Within LAK, Ir4Ga3Si [Im-3m] is found to have a density of states within about 0.2 eV of the Fermi level of 0.722 states/eV per atom. MgHgI4 [P-4m2, No. 115] was studied in LDA+SOC, where its mean electron effective mass equals 0.27 m_e. PbZnSSe [P4/mmm, No. 123] (P = 2 GPa) was studied in r²SCAN, where its density of states within about 0.2 eV of the Fermi level equals 0.183 states/eV per atom and its mean Fermi velocity equals 7.486 10⁵ m/s. Within GGA-PBEsol, a sheet of AsSbSe3 (remark: doubtful) is found to have an electron affinity of 4.67 eV. Within optB88-vdW, YCo4B [P6/mmm, No. 191] (remark: doubtful: it includes the strain energy of another functional's geometry) is found to have a formation energy of -0.33 eV/atom. Within HSE, Sr2ScNbO6 [P4/mmm, No. 123] is found to have a calculated band gap of 1.99 eV. CdZnSe2 [R-3m] was studied in PET-MAD-S 1.6 (machine-learned potential), where its volume equals 20.8 Å³/atom. bcc molybdenum (P = 4.5 GPa) was studied in MS2, where its volume equals 15.2 Å³/atom. In experiments on Mo (Im-3m) at ambient pressure, the volume is 15.57 Å³/atom (diffraction). Within GGA-PBEsol, a sheet of V2Se2Te is found to have a net magnetic moment of 0.48 μB/atom. Within GGA-PBEsol, Cs2AuCuO4 [Amm2, No. 38] is found to have a formation energy of -0.94 eV/atom. Sc2In [P6_3/mmc, No. 194] was studied in r²SCAN, where its volume equals 23.1 Å³/atom. InBNSb [Cm, No. 8] was studied in GGA-PBEsol (remark: doubtful: it relaxed to a cell whose proportions differ from the given one's by over 8%), where its volume equals 18.2 Å³/atom.